| crystal | space group | case | functional | formation energy [eV atom⁻¹] | expt. |
|---|---|---|---|---|---|
| magnesium beryllium telluride (Mg3Be4Te7) | C2 | - | r2SCAN+rVV10 | -0.7 | - |
| magnesium nickel vanadium oxide (Mg11Ni24VO36) | Cmmm | - | r2SCANh | -2.0 | - |
| NiFeCrSnO6 | R3 | - | r2SCANh | -1.9 | - |
| potassium molybdenum selenide (K2Mo3Se4) | Pm-3m | - | r²SCAN | -0.8 | - |
| zinc aluminate spinel | - | - | HSE | -2.8 | formation enthalpy -493.6 kcal/mol (gahnite, 298 K) |
| Zn4PS2I | I-42m | - | r²SCAN | -0.7 | - |
| Cs-Ti-Sn-Bi compound CsTi3SnBi4 | P6/mmm | - | r2SCAN+rVV10 | -0.4 | - |
| calcium hexaboride | Pm-3m | NM calculation | r²SCAN | -0.5 | CaB6 (Pm-3m): formation enthalpy -28.6 kcal/mol (298 K) |
| Sc-Pd compound ScPd | Pm-3m | - | r²SCAN | -0.9 | formation enthalpy -178 kJ/mol, or -0.925 eV per atom (give or take 0.023, by direct synthesis calorimetry) |
| V5W15Mo2SnBi | I4mm | - | r²SCAN | 0.0 | - |
| BaAgCuSiSe4 | I-4 | - | HSEsol | -0.9 | - |
| scandium indium iodide (ScInI6) | P-31m | - | r²SCAN | -1.0 | - |
| CsTa8Si8N20 | P-6m2 | - | r²SCAN | -1.3 | - |
| actinium iron aluminum oxide (Ac2FeAlO6) | Fm-3m | - | r²SCAN | -3.2 | - |
| CsMg4Ga5Te12 | P1 | - | r²SCAN | -0.7 | - |
| KGd2H2S2 | P63/mmc | - | r²SCAN | -1.5 | - |